CdHg2S3 in Cmc21 by PBEsol → minimum optical phonon frequency ω_min at the Γ point (imaginary modes negative) 26.97 cm⁻¹
PdTeI2 in P21/m by rev-vdW-DF2 → V/N 30.7 Å³ per atom
V5Pd7 in C2/m, (100) surface, 8.1 Å film by r2SCAN (remark: doubtful: the cells may be in different spin or electronic states, so their differences needn't come from the stated change) → E_surf 2.24 J/m2
CoTeO3 in Pnma, (001) surface plane, 5.3 Å thick by HISS (remark: not the ground state) → total magnetic moment per atom 0.60 μB/atom
SnGeSi8 in P1, neutral Si self-interstitial, relative to the pure elements, supercell of 30 atoms by PBEsol → formation energy E_f 3.06 eV
ZrZn2Sb in I-4m2, (100) surface plane, 6.0 Å thick by PBEsol → vacuum work function 4.08 eV
Cu2Sb-type MnAlGe in P4/nmm by r2SCAN → DOS within ~0.4 eV of EF 0.350 states/eV per atom, spin polarization near the Fermi level 30.84 %, largest single-site spin moment (m_max) 2.590 μB [expt.: ordered moment = 1.7 μB (Cu2Sb type, for Mn, M(I) site)]
ScNi8P2 in C2/m, (001) surface plane, 20.2 Å thick by r2SCAN → E_surf 2.05 J/m2
Ba2PtNi in R3m by optPBE-vdW → DOS within ~0.2 eV of EF 0.880 states/eV per atom, average band velocity magnitude at EF 2.078 10⁵ m/s, largest single-site spin moment (m_max) 0.025 μB
NiAs-type PtSn in P63/mmc, Ge-on-Sn substitution, dopant: Ge, 6.25% by PBEsol → DOS within ~0.4 eV of EF 0.359 states/eV per atom
Mg3AgIn12 in P4/mmm, neutral N interstitial, 32-atom cell by SCAN+rVV10 → DOS within ~0.4 eV of EF 0.373 states/eV per atom
HfCrAl4 in Pmma, (001) surface plane, 6.6 Å thick by HSE12 (remark: doubtful: it includes the strain energy of another functional's geometry) → E_surf 0.79 J/m2
Zr2TiMo3N6 in P312, neutral Zr-on-Mo antisite (site 3 of 3), 36-atom cell by r2SCAN → DOS within ~0.4 eV of EF 0.360 states/eV per atom
Si3CGe2 in Cm, neutral Si vacancy (site 1 of 3), relative to the pure elements, supercell of 36 atoms by PBEsol → formation energy E_f 3.15 eV
Ti4CrC2N3 in R3m, S-on-N substitution (site 1 of 3), 1 out of 12 by PBEsol+DMFT → max. long-lived d moment (PM state) 2.567 μB, maximum instantaneous local moment of a d shell 2.870 μB
Sc3Te4 in Cmmm, Zr-on-Sc substitution (site 1 of 2), 1 out of 12 by HSE06 → energy of substitution 1.14 eV
Au2BrI in Cmme by evGW@r²SCAN → computed widest DOS gap near the Fermi level EF 2.526 eV, computed E_gap (HOMO-LUMO) 2.526 eV
TiTaRuAl5 in P4/mmm, neutral Ru vacancy, cell size N_atoms = 32 by r2SCAN → avg. 1NN radial relaxation around the defect (+ outward, − inward) 0.034 Å, max. displacement of host atoms 0.061 Å
I in C2, neutral I vacancy (site 3 of 4), 24-atom cell by optPBE-vdW → net spin magnetization integrated over the cell 0.921 μB, largest single-site spin moment (m_max) 0.096 μB
Sr8SiGe3O16 in P1 by rigid-ion Morse (force field) → V/N 15.3 Å³ per atom
Ti2PtAl3 in P63/mmc by r2SCAN → reflectance R at λ = 589 nm 54.32 %, 589 nm refractive index 3.231, extinction coefficient k at 589 nm 3.224, 193 nm refractive index 1.564, extinction coefficient k at 193 nm 2.505
Ti4P3 in I-43d, Se-on-P substitution, 1 out of 12 by PBEsol → DOS within ~0.4 eV of EF 0.719 states/eV per atom
BaTiBi3 in P63/mmc, (10-10) surface plane, 19.5 Å thick by PBEsol → E_surf 0.33 J/m2
W2MoN3 in P-6m2, S substituting for N (next to 6 W), 1 in 12 by MACE-MPA-0 (machine-learned potential) → energy of substitution 2.10 eV
Ti4Co in I4/m, (100) surface, 3.5 Å film by HSE06 (remark: doubtful: it includes the strain energy of another functional's geometry) → E_surf 2.24 J/m2
CaSnO3 in R-3, Ru-on-Sn substitution, 1 out of 8 by HSE06 (remark: doubtful) → computed widest DOS gap near the Fermi level EF 2.332 eV [expt.: undoped CaSnO3 (R-3): band gap = 4.4 eV (powder, optical absorption)]
CuMoO4-III, (001) surface plane, 17.4 Å thick by r2SCAN (remark: not the ground state; doubtful: two programs disagree under PBEsol) → total magnetic moment per atom 0.17 μB/atom
W2B2C in Imm2 by PET-MAD-S 1.6 (machine-learned potential) → Debye temperature from elastic wave velocities 446.8 K
CaPtSiGe2 in I4mm by r2SCAN → V/N 19.0 Å³ per atom
Mn2CoSn in F-43m, (110) surface plane, 6.3 Å thick by r2SCAN (remark: doubtful) → spin polarization near the Fermi level -10.88 %
Ta4W5 in P-3m1, (10-10) surface plane, 7.8 Å thick by HSE06 (remark: doubtful: it includes the strain energy of another functional's geometry) → E_surf 3.66 J/m2
RbLiCl2 in Cmcm, (100) surface plane, 10.2 Å thick by r²SCAN+D4+SOC (remark: doubtful: it includes the strain energy of another functional's geometry) → E_surf 0.31 J/m2